Computed values

Calculations on C40 CrSi₂ (under biaxial strain of -2.25% in the (0001) plane) with HSE06 yield a calculated band gap of 1.45 eV. In experiments on unstrained CrSi2 (P6222), the band gap is 0.35 eV. Calculations on Na₅LiSe₆ in P6̄2m with PET-MAD-S 1.6 (machine-learned potential) yield a softest optical mode frequency at q = 0 (negative if unstable) of -43.22 cm⁻¹. With PBEsol, we obtain for ordered Hf₀.₂₅Ti₀.₇₅O₂ in P2/m (remark: doubtful: it includes the strain energy of another functional's geometry) a formation enthalpy of -3.16 eV/atom. Calculations on GeSe in P6₃/mmc with rev-vdW-DF2 yield an electronic density of states near the Fermi level (within about 0.2 eV) of 0.144 states/eV per atom, a Hill-averaged shear modulus G_H of 30.39 GPa, a Young's modulus E in the Hill approximation of 77.04 GPa, a Poisson's ratio from the Hill-averaged bulk and shear moduli of 0.268, a polycrystalline P-wave velocity of 4.178 km s⁻¹ and a transverse elastic wave velocity in the polycrystal of 2.354 km s⁻¹. With PBEsol, we obtain for B₂NP in R3m a volume of 8.7 Å³/atom. With LDA, we obtain for CoNiAl₂ in P4/mmm a magnetic moment of 0.00 μB per atom. With PET-OMAD-S (machine-learned potential), we obtain for ZnHg₅Te₆ in P31m an elastic modulus C44 of 11.74 GPa, a Poisson's ratio from the Hill-averaged bulk and shear moduli of 0.359, a polycrystalline P-wave velocity of 2.838 km s⁻¹, a transverse elastic wave velocity in the polycrystal of 1.331 km s⁻¹ and an elastic Debye temperature θ_D of 138.6 K. Calculations on La₂Mn₂O₃Se₂ in I4/mmm ([100] axis strained uniaxially by -2%) with r2SCAN yield a magnetic moment of 0.00 μB per atom. With LAK, we obtain for MoVS₄ in P6̄m2 (under biaxial strain of +3% in the (0001) plane) an electronic density of states near the Fermi level (within about 0.2 eV) of 0.122 states/eV per atom, an electron spin polarization in an energy window around E_F of -6.51 % and a maximum atom-resolved spin moment of 1.097 Bohr magnetons. With PBEsol, we obtain for YFe4Al8 in I4/mmm (+1.6% biaxial strain in the (001) plane) a magnetic moment of 0.41 μB per atom. Calculations on AuAgTl₆ in R3̄m with PET-OMAD-S (machine-learned potential) yield a volume of 25.2 Å³/atom. With optB88-vdW, we obtain for SrMg₂Sb₂ in P3̄m1 a volume of 31.1 Å³/atom. Measurements on SrMg2Sb2 (P-3m1) find a volume of 29.96 Å³/atom (diffraction). With HSE06@PBE, we obtain for W₂MoO₉ in Cmmm (under biaxial strain of -1.5% in the (001) plane) a calculated lowest direct band-gap energy E_dir of 2.696 eV. With PBE, we obtain for LiAlSn₂Sb₄ in I4̄ (at 3 gigapascals) a calculated lowest direct band-gap energy E_dir of 0.446 eV. With PBE, we obtain for NbNiSi in P4₂/mmc a volume of 15.7 Å³/atom. Calculations on In₄O₄SeS in P6̄m2 with PBE0 yield a calculated band gap of 0.73 eV.